Computed values

PBEsol predicts that alpha-P4S3 [Pnma] has a lattice constant a of 10.264 Å, a lattice constant b of 9.448 Å and a lattice constant c of 14.160 Å. Measurements on it find a = 10.456, b = 9.548, c = 13.625 Å (diffraction, on the paper's own axes).

r²SCAN+rVV10 gives ilmenite-type cobalt titanate a lattice constant a of 5.042 Å and a lattice constant c of 13.772 Å. Measurements on it find a = 5.066, c = 13.918 Å (ilmenite type, 298 K, X-ray diffraction).

r²SCAN+rVV10 gives C40 NbSi2 [P6222] a lattice constant a of 4.787 Å and a lattice constant c of 6.573 Å. Experimentally, NbSi2 (P6222) has a = 4.79, c = 6.59 Å.

PBE0 predicts that cubic Al2Ca3Si3O12 [Ia-3d] has a lattice constant a of 11.847 Å. Measurements on it find a = 11.87 Å (grossularite).

SCAN predicts that trigonal Bi2Ba3TeO9 [P-3c1] has a lattice constant a of 6.208 Å and a lattice constant c of 14.782 Å. As measured, it has a = 6.183, c = 14.864 Å (diffraction).

r²SCAN+rVV10 predicts that pyrochlore neodymium zirconate has a lattice constant a of 10.681 Å. Measurements on Nd2Zr2O7 (Fd-3m) find a = 10.683 Å (cubic pyrochlore, 300 K, powder x-ray diffraction).

AM05 predicts that orthorhombic ytterbium(II) chloride (YbCl2) [Pbca] has a lattice constant a of 6.646 Å, a lattice constant b of 13.069 Å and a lattice constant c of 6.863 Å. Experiment gives YbCl2 (Pbca) a = 6.7, b = 13.18, c = 6.96 Å (diffraction, on the paper's own axes).

r2SCAN predicts that B2 OsTi [Pm-3m] has a lattice constant a of 3.081 Å. When it is measured, a = 3.077 Å (B2).

PBEsol gives SmAlO3 [Pnma] a lattice constant a of 5.293 Å, a lattice constant b of 7.458 Å and a lattice constant c of 5.270 Å. In experiments on SmAlO3 (Pnma), a = 5.29, b = 7.474, c = 5.291 Å (diffraction, on the paper's own axes).

B3LYP predicts that monoclinic nickel phosphorus trisulfide (NiPS3) [C2/m] (remark: it relaxed far from the starting structure) has a lattice constant a of 5.956 Å, a lattice constant b of 10.316 Å, a lattice constant c of 11.371 Å and a cell angle β of 99.82 degrees. In the lab, NiPS3 (C2/m) shows a = 5.816, b = 10.074, c = 6.621 Å (monoclinic layered, single crystal, 293 K, single-crystal XRD, on the paper's own axes).

revPBE gives NdIr2 [Fd-3m] a lattice constant a of 7.724 Å. Experiment gives it a = 7.605 Å (C15 Cu2Mg type).

PBEsol predicts that tetragonal Pd2LaAs2 [I4/mmm] has a lattice constant a of 4.284 Å and a lattice constant c of 10.355 Å.

rVV10 predicts that sursassite (Mn2Al3Si3O14H3) has a lattice constant a of 8.736 Å, a lattice constant b of 5.816 Å, a lattice constant c of 9.778 Å and a cell angle β of 109.14 degrees.

vdW-DF3-opt2 gives Li2ZnGe [F-43m] a lattice constant a of 6.115 Å. Experimentally, it has a = 6.114 Å (diffraction).

HSE06+D3 predicts that Ca2ZnSi2O7 [P-421m] has a lattice constant a of 7.760 Å and a lattice constant c of 4.956 Å. Experiment gives it a = 7.87, c = 5.01 Å (melilite type, tetragonal).

r2SCAN predicts that cubic perovskite potassium niobate has a lattice constant a of 3.996 Å. In experiments on KNbO3 (Pm-3m), a = 4.01 Å (perovskite).

MS2 predicts that hexagonal rhenium tetraboride (ReB4) [P63/mmc] has a lattice constant a of 2.910 Å and a lattice constant c of 10.796 Å. Experimentally, it has a = 2.93, c = 10.815 Å (hexagonal, puckered boron layers linked by B2 dumbbells, 300 K, synchrotron powder XRD).

BLYP gives cubic ruthenium diselenide a lattice constant a of 6.132 Å. Measurements on it find a = 5.93 Å (C2 (pyrite type), diffraction).

RPBE predicts that rhombohedral KBOC (K3B6O10Cl) [R3m] has a lattice constant a of 10.272 Å and a lattice constant c of 9.284 Å. Measurements on it find a = 10.075, c = 8.864 Å (296 K, diffraction).

r²SCANh gives orthorhombic cobalt monoboride (CoB) [Pnma] a lattice constant a of 5.062 Å, a lattice constant b of 3.045 Å and a lattice constant c of 3.863 Å. Measurements on it find a = 5.25, b = 3.042, c = 3.956 Å (powder X-ray diffraction, on the paper's own axes).

HSEsol gives triclinic MnCu6La4S10 [P-1] a lattice constant a of 6.544 Å, a lattice constant b of 7.247 Å, a lattice constant c of 8.714 Å, a cell angle α of 83.47 degrees, a cell angle β of 74.43 degrees and a cell angle γ of 89.94 degrees.

HSE06 gives CaSnO3 [Pnma] a lattice constant a of 5.674 Å, a lattice constant b of 7.890 Å and a lattice constant c of 5.510 Å. Experiment gives it a = 3.92 Å (perovskite, cubic or pseudocubic perovskite cell, on the paper's own axes).

OFR2 predicts that wurtzite-derived Zn2PN3 has a lattice constant a of 9.308 Å, a lattice constant b of 5.438 Å and a lattice constant c of 4.952 Å. When it is measured, a = 9.378, b = 5.477, c = 4.924 Å (powder X-ray diffraction, on the paper's own axes).

HSE06 gives orthorhombic tantalum(V) nitride (Ta3N5) [Cmcm] a lattice constant a of 3.867 Å, a lattice constant b of 10.244 Å and a lattice constant c of 10.275 Å. Experiment gives it a = 3.893, b = 10.264, c = 10.264 Å (diffraction, on the paper's own axes).

HSE06 gives wurtzite-stannite copper cadmium germanium sulfide [Pmn21] a lattice constant a of 7.740 Å, a lattice constant b of 6.588 Å and a lattice constant c of 6.323 Å. When Cu2CdGeS4 (Pmn21) is measured, a = 7.702, b = 6.549, c = 6.293 Å (orthorhombic wurtzite-like, diffraction, on the paper's own axes).

r²SCANh gives Heusler AlVMn2 [Fm-3m] a lattice constant a of 6.141 Å. In experiments on it, a = 5.932 Å (L2_1).

vdW-DF2 gives hauerite (manganese disulfide) [Pa-3] a lattice constant a of 6.207 Å. Experimentally, MnS2 (Pa-3) has a = 6.1 Å (cubic).

SCAN predicts that K2NiF4-type distrontium ruthenate has a lattice constant a of 3.882 Å and a lattice constant c of 12.655 Å. Experimentally, it has a = 3.87, c = 12.74 Å (K2NiF4 type).

rVV10 gives farringtonite magnesium phosphate a lattice constant a of 5.128 Å, a lattice constant b of 8.283 Å, a lattice constant c of 8.905 Å and a cell angle β of 121.08 degrees. When it is measured, a = 7.604, b = 8.239, c = 5.079 Å (farringtonite, Mg3(PO4)2-I, 298 K, P21/n setting, powder XRD, on the paper's own axes).

HSEsol predicts that gamma-TiAl [P4/mmm] has a lattice constant a of 2.790 Å and a lattice constant c of 4.087 Å. Experimentally, TiAl (tetragonal P4/mmm) has a = 2.826, c = 4.074 Å (phase in multiphase Dy-doped Ti-Al alloy, XRD Rietveld refinement).

RPBE predicts that A7 antimony has a lattice constant a of 4.398 Å and a lattice constant c of 11.978 Å. Experiment gives it a = 4.308 Å (grey, rhombohedral).

PBEsol predicts that pyrite-type SiP2 [Pa-3] has a lattice constant a of 5.691 Å. In the lab, SiP2 (Pa-3) shows a = 5.704 Å (cubic pyrite-type, powder X-ray diffraction).